We ran r2SCAN+rVV10 on antiperovskite Sr3SbN (Pm-3m) (at 300 K) and found that its lattice thermal conductivity is 2.8 W/mK, its isotopically pure lattice thermal conductivity is 2.8 W/mK, its polycrystalline lattice thermal conductivity (100 nm grain size) is 2.4 W/mK, its phonon thermal diffusivity is 1.9 mm²/s, its heat capacity at constant volume (Cv) is 1.42 MJ/(m³ K) and its heat-capacity-weighted anharmonic phonon linewidth as a percentage of frequency is 3.4.
When tetragonal NiAsO4 (I41md) (at 600 K) is calculated with r2SCAN+U, the lattice thermal conductivity is 7.2 W/mK, the isotopically pure lattice thermal conductivity is 7.3 W/mK, the polycrystalline lattice thermal conductivity (100 nm grain size) is 5.7 W/mK, the phonon thermal diffusivity is 1.8 mm²/s, the heat capacity at constant volume (Cv) is 4.01 MJ/(m³ K) and the heat-capacity-weighted anharmonic phonon linewidth as a percentage of frequency is 3.0.
We ran r²SCAN on orthorhombic GaSm3O6 (Cmc21) (at 600 K) and found that its lattice thermal conductivity is 2.7 W/mK, its isotopically pure lattice thermal conductivity is 2.7 W/mK, its polycrystalline lattice thermal conductivity (100 nm grain size) is 2.1 W/mK, its phonon thermal diffusivity is 0.98 mm²/s, its heat capacity at constant volume (Cv) is 2.74 MJ/(m³ K) and its heat-capacity-weighted anharmonic phonon linewidth as a percentage of frequency is 4.3.
When hexagonal TiRb2Si3O9 (P63/m) (at 300 K) is calculated with r²SCAN, the lattice contribution to the thermal conductivity parallel to a is 2.3 W/mK, the LTC along the b-axis is 2.3 W/mK and the lattice thermal conductivity along [001] is 3.2 W/mK.
We ran r²SCAN on hexagonal MgO (P63/mmc) (at 600 K) and found that its lattice thermal conductivity is 10 W/mK, its isotopically pure lattice thermal conductivity is 11 W/mK, its polycrystalline lattice thermal conductivity (100 nm grain size) is 9.5 W/mK, its phonon thermal diffusivity is 2.6 mm²/s, its heat capacity at constant volume (Cv) is 4.09 MJ/(m³ K) and its heat-capacity-weighted anharmonic phonon linewidth as a percentage of frequency is 2.5.
We ran r2SCAN+rVV10 on orthorhombic ScMgYSe4 (Imma) (at 300 K) and found that its lattice contribution to the thermal conductivity parallel to a is 5.5 W/mK, its LTC along the b-axis is 5.8 W/mK and its lattice thermal conductivity along [001] is 5.6 W/mK.
When Cu2CdSiSe2S2 (Fmm2) (at 600 K) is calculated with r²SCAN, the lattice thermal conductivity is 1.5 W/mK, the isotopically pure lattice thermal conductivity is 1.5 W/mK, the polycrystalline lattice thermal conductivity (100 nm grain size) is 1.0 W/mK, the phonon thermal diffusivity is 0.78 mm²/s, the heat capacity at constant volume (Cv) is 1.95 MJ/(m³ K) and the heat-capacity-weighted anharmonic phonon linewidth as a percentage of frequency is 6.9.
We ran r²SCAN on Gd3InO6 (Cmc21) (at 600 K) and found that its lattice contribution to the thermal conductivity parallel to a is 2.0 W/mK, its LTC along the b-axis is 2.1 W/mK and its lattice thermal conductivity along [001] is 2.7 W/mK.
We ran r²SCAN on spinel Cu2GeO4 (I41/amd) (at 600 K) and found that its lattice contribution to the thermal conductivity parallel to a is 12 W/mK, its LTC along the b-axis is 12 W/mK and its lattice thermal conductivity along [001] is 2.8 W/mK.
When 4H-SnS2 (at 300 K) is calculated with r2SCAN+rVV10, the lattice thermal conductivity is 11 W/mK, the isotopically pure lattice thermal conductivity is 11 W/mK, the polycrystalline lattice thermal conductivity (100 nm grain size) is 6.5 W/mK, the phonon thermal diffusivity is 6.9 mm²/s, the heat capacity at constant volume (Cv) is 1.63 MJ/(m³ K) and the heat-capacity-weighted anharmonic phonon linewidth as a percentage of frequency is 1.8. Measurements on SnS2 (P-3m1) find a thermal conductivity of 3.45 W/(m K) (nanostructure, 16 nm, in the basal plane, 295 K, microfabricated thermoelectric measurement platform).
We ran r²SCAN on monoclinic Ca2TeO5 (C2/c) (at 600 K) and found that its lattice contribution to the thermal conductivity parallel to a is 2.5 W/mK, its LTC along the b-axis is 2.4 W/mK and its lattice thermal conductivity along [001] is 3.3 W/mK.
We ran r²SCAN on trigonal Y2O2CN2 (P-3m1) (at 600 K) and found that its lattice contribution to the thermal conductivity parallel to a is 5.0 W/mK, its LTC along the b-axis is 5.0 W/mK and its lattice thermal conductivity along [001] is 3.4 W/mK.
We ran r²SCAN on monoclinic Ta6S (C2/c) (at 600 K) (remark: metallic, and in good metals electrons carry most of the heat; the lattice part leaves out scattering by electrons, so may be too high) and found that its lattice contribution to the thermal conductivity parallel to a is 3.4 W/mK, its LTC along the b-axis is 3.9 W/mK and its lattice thermal conductivity along [001] is 2.9 W/mK.
When FeF3 (Fd-3m) (at 300 K) is calculated with r2SCAN+U, the lattice thermal conductivity is 5.1 W/mK, the isotopically pure lattice thermal conductivity is 5.1 W/mK, the polycrystalline lattice thermal conductivity (100 nm grain size) is 3.6 W/mK, the phonon thermal diffusivity is 2.6 mm²/s, the heat capacity at constant volume (Cv) is 1.97 MJ/(m³ K) and the heat-capacity-weighted anharmonic phonon linewidth as a percentage of frequency is 2.7.
We ran r²SCAN on cubic SnCr4S8 (F-43m) (at 300 K) and found that its lattice thermal conductivity is 14 W/mK, its isotopically pure lattice thermal conductivity is 15 W/mK, its polycrystalline lattice thermal conductivity (100 nm grain size) is 6.1 W/mK, its phonon thermal diffusivity is 7.7 mm²/s, its heat capacity at constant volume (Cv) is 1.86 MJ/(m³ K) and its heat-capacity-weighted anharmonic phonon linewidth as a percentage of frequency is 0.54.
When Y3O2F5 (Pnma) (at 600 K) is calculated with r²SCAN, the lattice thermal conductivity is 1.7 W/mK, the isotopically pure lattice thermal conductivity is 1.7 W/mK, the polycrystalline lattice thermal conductivity (100 nm grain size) is 1.6 W/mK, the phonon thermal diffusivity is 0.57 mm²/s, the heat capacity at constant volume (Cv) is 3.05 MJ/(m³ K) and the heat-capacity-weighted anharmonic phonon linewidth as a percentage of frequency is 6.6.
We ran r2SCAN+U on trigonal NiSrTeO6 (P312) (at 600 K) and found that its lattice contribution to the thermal conductivity parallel to a is 6.1 W/mK, its LTC along the b-axis is 6.1 W/mK and its lattice thermal conductivity along [001] is 2.9 W/mK.
When CrSe2 (P63/mmc) (at 600 K) is calculated with r2SCAN+rVV10, the lattice thermal conductivity is 13 W/mK, the isotopically pure lattice thermal conductivity is 14 W/mK, the polycrystalline lattice thermal conductivity (100 nm grain size) is 8.1 W/mK, the phonon thermal diffusivity is 6.7 mm²/s, the heat capacity at constant volume (Cv) is 2.01 MJ/(m³ K) and the heat-capacity-weighted anharmonic phonon linewidth as a percentage of frequency is 1.7.
We ran r2SCAN+rVV10 on rhombohedral Bi2SeS2 (R-3m) (at 300 K) and found that its lattice contribution to the thermal conductivity parallel to a is 3.1 W/mK, its LTC along the b-axis is 3.1 W/mK and its lattice thermal conductivity along [001] is 0.94 W/mK. In the lab, Bi2SeS2 (Pnma) shows a thermal conductivity of 0.72 W/(m K) (polycrystal, 98% dense, 295 K, less the electrons' part, laser flash) and a thermal conductivity of 0.87 W/(m K) (polycrystal, 99% dense, 295 K, less the electrons' part, laser flash).
We ran r²SCAN on hexagonal UPr3O6Cl3 (P63/m) (at 600 K) and found that its lattice thermal conductivity is 1.1 W/mK, its isotopically pure lattice thermal conductivity is 1.1 W/mK, its polycrystalline lattice thermal conductivity (100 nm grain size) is 1.0 W/mK, its phonon thermal diffusivity is 0.47 mm²/s, its heat capacity at constant volume (Cv) is 2.37 MJ/(m³ K) and its heat-capacity-weighted anharmonic phonon linewidth as a percentage of frequency is 6.9.
We ran r2SCAN+rVV10 on tetragonal NbCu2AgSe4 (P-42m) (at 600 K) and found that its lattice contribution to the thermal conductivity parallel to a is 1.9 W/mK, its LTC along the b-axis is 1.9 W/mK and its lattice thermal conductivity along [001] is 1.4 W/mK.
When BiPtScO6 (P42nm) (at 600 K) is calculated with r²SCAN, the lattice contribution to the thermal conductivity parallel to a is 5.8 W/mK, the LTC along the b-axis is 5.8 W/mK and the lattice thermal conductivity along [001] is 6.5 W/mK.
When tetragonal Na2KBN2 (I4/mmm) (at 300 K) is calculated with r²SCAN, the lattice thermal conductivity is 3.0 W/mK, the isotopically pure lattice thermal conductivity is 3.0 W/mK, the polycrystalline lattice thermal conductivity (100 nm grain size) is 2.7 W/mK, the phonon thermal diffusivity is 1.4 mm²/s, the heat capacity at constant volume (Cv) is 2.15 MJ/(m³ K) and the heat-capacity-weighted anharmonic phonon linewidth as a percentage of frequency is 3.7.
When monoclinic Sc5RbTe8 (C2/m) (at 600 K) is calculated with r2SCAN+rVV10, the lattice contribution to the thermal conductivity parallel to a is 0.48 W/mK, the LTC along the b-axis is 0.86 W/mK and the lattice thermal conductivity along [001] is 0.42 W/mK.